DFT results

Q: What does HLE17 give for CaMg3Bi2N6 [No. 1]?
A: The average electron effective mass is 0.30 mₑ.

Q: What does DFT-HSE06 give for AuAlS2 [No. 13] (+0.75% [001] uniaxial strain)?
A: The longest S bond length in the first coordination shell is 2.480 Å and the mean strain normal to the load axis is -0.140 %.

Task: estimate the HISS+SOC result for TaVB4 [No. 191] (2/2 SL).
Answer: calculated energy band gap 0.00 eV

Q: What does DFT-HSE06 give for Be5Se2Te3 [I-4m2]?
A: The calculated energy band gap is 2.65 eV.

Q: What does DFT-PBEsol give for YHfIr2Al [No. 119]?
A: The density of states within about 0.2 eV of the Fermi energy is 0.683 states/eV per atom.

Q: What does DFT-r2SCAN give for Hf3TaC4 [No. 123]?
A: The density of states within about 0.2 eV of the Fermi energy is 0.176 states/eV per atom.

Q: What does DFT-r2SCAN give for MnBeGeSiAs4 [I-4]?
A: The atomic volume is 21.2 Å³ per atom.

Q: What does DFT-r2SCAN give for alpha-GeTe (-0.5% [1-100] uniaxial strain)?
A: The lowest optical-branch frequency at the BZ center (negative for an imaginary mode) is 105.9 cm⁻¹.

Q: What does DFT-HSE06 give for CaP4 [No. 14]?
A: The calculated energy band gap is 1.12 eV.

Q: What does SevenNet-0 (machine-learned potential) give for MgZn3Se2Te2 [No. 156]?
A: The formation enthalpy is -0.67 eV per atom.

Task: estimate the SevenNet-0 (machine-learned potential) result for Sn2Si2CGe3 [No. 38] (remark: doubtful: it relaxed to a cell whose proportions differ from the given one's by over 8%).
Answer: atomic volume 22.2 Å³ per atom

Q: What does PET-OMAD-S+D3(BJ) (machine-learned potential) give for SeOF2 [Pca21] (at 4 GPa)?
A: The atomic volume is 12.9 Å³ per atom.
Experiment gives SeOF2 (Pca21) at ambient pressure a volume of 16.44 Å³/atom (diffraction).